First-principles data

vdW-DF-cx predicts that tetragonal Al₂NiRu (#123) has a formation enthalpy of -0.7 eV per atom.
PET-MAD-S 1.6 (machine-learned potential) gives TaN (P63/mmc) a formation enthalpy of -1.1 eV per atom. Measurements on TaN (phase not stated) find a formation enthalpy of -58.2 kcal/mol (298 K).
DFT (LDA) predicts that tetragonal NiZr₂ (#140) (remark: doubtful: it includes the strain energy of another functional's geometry) has a formation enthalpy of -0.4 eV per atom. Measurements on it find a formation enthalpy of -93.5 kJ/mol (by direct synthesis calorimetry).
optB88-vdW gives CuGe2SnTe5 (P3m1) a formation enthalpy of -0.1 eV per atom.
PBE+D3(BJ) predicts that trigonal S₄Se₂TiZr₂ (#164) has a formation enthalpy of -1.5 eV per atom.
r2SCAN+rVV10 predicts that rhombohedral Au₂BrI (#160) (remark: doubtful: it includes the strain energy of another functional's geometry) has a formation enthalpy of 0.0 eV per atom.
DFT-PBE predicts that hexagonal Ba₂Br₃Hf₂P₃ (#187) has a formation enthalpy of -1.3 eV per atom.
rev-vdW-DF2 gives trigonal Bi₂Se₅Sr₂ (#164) a formation enthalpy of -1.1 eV per atom.
SevenNet-l3i5 (machine-learned potential) predicts that monoclinic HfO₄Zr (#5) has a formation enthalpy of -3.4 eV per atom.
SevenNet-l3i5 (machine-learned potential) predicts that Sc2InN3 (C2/m) (C2/m order with 44% unlike pairs) has a formation enthalpy of -1.2 eV per atom.
AM05 gives rhombohedral Ba₁₀Br₄ClP₅ (#166) (remark: doubtful: it includes the strain energy of another functional's geometry) a formation enthalpy of -1.8 eV per atom.
PET-OMAD-S (machine-learned potential) gives orthorhombic AlGa₂In₃Sb₆ (#21) a formation enthalpy of -0.1 eV per atom.
DFT (LDA) predicts that rhombohedral BiSbSe₂Te (#160) (remark: doubtful: it includes the strain energy of another functional's geometry) has a formation enthalpy of -0.3 eV per atom.
SevenNet-0 (machine-learned potential) gives TiLi2 (P63/mmc) a formation enthalpy of 0.3 eV per atom.
DFT-PBEsol gives CoFePt2 (P4/mmm) (remark: not the ground state) a formation enthalpy of -0.1 eV per atom.
DFT-r2SCAN predicts that orthorhombic CMoPbSn (#25) (remark: doubtful: it includes the strain energy of another functional's geometry) has a formation enthalpy of 0.8 eV per atom.
PET-OMat-S (machine-learned potential) predicts that rhombohedral CCrSiTi (#160) has a formation enthalpy of -0.4 eV per atom.
DFT (LDA) gives orthorhombic B₃Fe₂W (#38) (remark: doubtful: it includes the strain energy of another functional's geometry) a formation enthalpy of -0.4 eV per atom.
SevenNet-0 (machine-learned potential) gives monoclinic MoTaW₂ (#10) a formation enthalpy of -0.2 eV per atom.
DFT-PBE predicts that orthorhombic GeNbSiZr (#25) has a formation enthalpy of -0.4 eV per atom.
AM05 predicts that orthorhombic Al₂As₃In₂P (#25) (remark: doubtful: it includes the strain energy of another functional's geometry) has a formation enthalpy of -0.3 eV per atom.
MACE-MPA-0 (machine-learned potential) gives orthorhombic Hg₇SSe₆ (#44) a formation enthalpy of -0.2 eV per atom.
vdW-DF-cx gives KNaAl2Te4 (I422) a formation enthalpy of -0.8 eV per atom.
DFT-r2SCAN predicts that cubic C₃NZr₄ (#221) has a formation enthalpy of -1.4 eV per atom.
MS2 predicts that Cd2SeTe (P3m1) has a formation enthalpy of -0.5 eV per atom.
DFT-PBE predicts that hexagonal P₂Se₃V₃ (#189) (remark: doubtful: it includes the strain energy of another functional's geometry) has a formation enthalpy of -0.2 eV per atom.
SevenNet-l3i5 (machine-learned potential) gives a freestanding sheet of HfSe₂SnTe₂ a formation enthalpy of -0.6 eV per atom.
revTPSS predicts that orthorhombic BaClCsI₂ (#47) (remark: doubtful: it includes the strain energy of another functional's geometry) has a formation enthalpy of -2.0 eV per atom.
DFT-r2SCAN predicts that rock-salt SnP (Fm-3m) has a formation enthalpy of 0.0 eV per atom.
DFT-PBE predicts that hexagonal LiNi₆P₄ (#187) has a formation enthalpy of -0.5 eV per atom.
MACE-MPA-0 (machine-learned potential) predicts that monoclinic Co₂IrPtSi₄ (#6) has a formation enthalpy of -0.6 eV per atom.
PET-OMAD-S+D3(BJ) (machine-learned potential) gives 4H-S₂Sn (#186) a formation enthalpy of -0.6 eV per atom. In experiments on S2Sn (P-3m1), the formation enthalpy is -150 kJ/mol (298 K, thermochemical tables).